DFT results

With DFT-LDA, we obtain for Co2GeNiSi2 (P4/mmm, #123) (remark: doubtful: it includes the strain energy of another functional's geometry) a heat of formation of -0.36 eV/atom.

Calculations on GeHf2O8Si (I-4, #82) with PBE0@PBE yield a calculated Eg of 7.35 eV.

Calculations on Fe5Si (P-62m, #189) (on the lattice of Ni5Si) with GGA-PBEsol yield a calculated Eg of 0.00 eV.

With r2SCAN-L, we obtain for ditantalum boride (Ta2B) (I4/mcm, #140) (+3% uniaxial strain along [100]) a DOS near EF (about ±0.2 eV) of 0.467 states/eV per atom.

Calculations on L21 MnNi2Sb with PET-OMat-S (machine-learned potential) yield a minimum optical phonon frequency ω_min at the Γ point (imaginary modes negative) of 124.4 cm-1.

Calculations on C4H4N8O2 (P2_1/c, #14) (at 3 GPa) with MGGAC yield a calculated Eg of 2.51 eV.

With HSE, we obtain for FeAsO4 (I41/a) (at 6 GPa) a net magnetic moment μ of 0.83 Bohr magnetons per atom.

With r²SCAN, we obtain for AsGaHNa (P6_3mc, #186) a volume per atom of 18.3 A^3/atom.

Calculations on Mg3Lu4Al (P4/mmm) (-1.2% biaxial strain in the (001) plane) with HSE yield a calculated Eg of 0.00 eV.

With HSE, we obtain for CoRhTiTl (I-4m2, #119) a DOS near EF (about ±0.4 eV) of 0.288 states/eV per atom and a largest atomic spin magnetic moment of 1.816 Bohr magnetons.

Calculations on delafossite AgAlO2 (R-3m) with HSE yield a calculated Eg of 2.88 eV. In the lab, it shows a band gap of 3.2 eV (3-layer polytype, powder, diffuse reflectance).

With PET-OMat-S (machine-learned potential), we obtain for Ag6Pd (R-3m, #166) a heat of formation of -0.01 eV/atom.

Calculations on CaCuO2 (Cmmm, #65) (at 8 GPa) with r²SCAN yield a volume per atom of 11.0 A^3/atom.

With rev-vdW-DF2, we obtain for Ca3Fe2O5Br2 (I4/mmm) (-1.5% biaxial strain in the (001) plane) a DOS near EF (about ±0.4 eV) of 0.417 states/eV per atom, a spin polarization P close to the Fermi level of -34.98 %, a largest atomic spin magnetic moment of 2.858 Bohr magnetons, an E_strained − E_unstrained of 4.301 meV/atom and a ⟨σ∥⟩ (tension positive) of -2.852 GPa.

With r²SCAN, we obtain for Ag3La2Pt3 (Amm2, #38) (+1.2% biaxial strain in the (001) plane) a volume per atom of 21.5 A^3/atom.

Calculations on As4HfNi8Zr (Cmmm, #65) (-1% biaxial strain in the (100) plane) with MACE-MPA-0 (machine-learned potential) yield an E_strained − E_unstrained of 2.240 meV/atom and a ⟨σ∥⟩ (tension positive) of -2.701 GPa.

Calculations on Au3Cd (I4/mmm) with r²SCAN yield a DOS near EF (about ±0.2 eV) of 0.275 states/eV per atom and a mean Fermi velocity ⟨vF⟩ of 13.91 10⁵ m/s.

With GAM, we obtain for CdHg2S2Se (R3m) (-2.25% biaxial strain in the (0001) plane) a volume per atom of 28.4 A^3/atom.

With DFT-LDA, we obtain for Mg2O3Zn (I4/mmm, #139) (-0.5% biaxial strain in the (100) plane) (remark: doubtful) a directional harmonic mean hole mass ⟨1/mh*⟩⁻¹ of 0.803 mₑ.

Calculations on CuPdTi8Zn2 (I4/mmm, #139) with r²SCAN yield a heat of formation of -0.24 eV/atom.

Calculations on Fe7Pd (Pmmm) with r²SCAN yield a K0 of 180 GPa.

Calculations on Mo2STe3 (P3m1, #156) (+3% biaxial strain in the (0001) plane, other dimensions held) with PBEsol+DMFT yield a largest long-lived d-shell local moment in the paramagnetic state of 0.141 Bohr magnetons, a highest instantaneous on-site magnetic moment of the d electrons of 1.809 Bohr magnetons and an effective mass enhancement of 1.172.

With TASK, we obtain for C13H11Br2N2Sb (Cm, #8) (+1% biaxial strain in the (001) plane) a calculated Eg (direct) of 2.548 eV.

Calculations on Sn2MoS2Se4 (P3m1) with rev-vdW-DF2 yield a heat of formation of -0.24 eV/atom.